{"formula": "Ba3 Cl2 O5 Sc2", "sg": "I4/mmm", "xc": "r²SCAN0", "calculated least direct gap [eV]": 6.50, "density [g/cm³]": 5.01, "energy above competing phases [meV/atom]": -15}
{"formula": "Ag1 F1", "sg": "P63/mmc", "xc": "r²SCAN+rVV10", "magnetic moment [μB per atom]": 0.00}
{"formula": "La1 Pt4 Si2", "sg": "P42/mnm", "xc": "r2SCAN", "formation energy [eV per atom]": -0.97}
{"formula": "F6 Ti1 Zr1", "sg": "Fm-3m", "xc": "r²SCAN+U", "calculated band gap [eV]": 1.32}
{"formula": "Cs1 Fe2 Sb2", "sg": "Cmcm", "xc": "r2SCAN", "volume [Å³ per atom]": 28.9, "experiment": "Cs1 Fe2 Sb2 (I4/mmm): volume = 24.62 Å³/atom (diffraction)"}
{"formula": "Ca2Pt2Tl", "sg": "Immm", "xc": "r2SCAN", "magnetic moment [μB per atom]": 0.00}
{"formula": "Au3 K1 Te2", "sg": "P-3m1", "xc": "HSE06", "calculated least direct gap [eV]": 1.97}
{"formula": "Co1 H3 O3", "sg": "R3c", "xc": "r²SCAN+U+rVV10", "magnetic moment [μB per atom]": 0.00}
{"formula": "Ag1 Ga1 P2 S6", "sg": "P-31c", "xc": "GW (G0W0@r²SCAN)", "calculated band gap [eV]": 2.11}
{"formula": "Al2 Ce1", "sg": "P6/mmm", "xc": "r2SCAN", "volume [Å³ per atom]": 22.8, "experiment": "Al2 Ce1 (Fd-3m): volume = 21.74 Å³/atom (diffraction)"}
{"formula": "BaSrCo2O6", "sg": "P-6m2", "xc": "r²SCAN+U", "formation energy [eV per atom]": -1.93}
{"formula": "Li3 S4 Ta1", "sg": "Pmn21", "xc": "PBE", "formation energy [eV per atom]": -1.21}
{"formula": "Ba1 Pt2 Zn3", "sg": "P6/mmm", "xc": "r2SCAN", "bulk modulus [GPa]": 95}
{"formula": "K2OsTaO6", "sg": "Fm-3m", "xc": "a learned potential, on a structure that the potential relaxed and DFT didn't", "volume by a learned potential, on a structure that it relaxed and DFT didn't [Å³ per atom]": 12.13, "formation energy by a learned potential, on a structure that it relaxed and DFT didn't [eV per atom]": -2.144, "energy above rivals by a learned potential, on a structure that it relaxed and DFT didn't [meV per atom]": 19}
{"formula": "Na2GeSe3", "sg": "P21/c", "xc": "r²SCAN+rVV10", "density [g/cm³]": 3.80, "energy above competing phases [meV/atom]": -7, "cohesive energy [eV/atom]": 3.29, "experiment": "Na2GeSe3 (monoclinic, second modification): density = 3.76 g/cm³ (experimental density)"}
{"formula": "Co10 Ge3 O16", "sg": "R-3m", "xc": "r2SCAN", "calculated least direct gap [eV]": 0.96}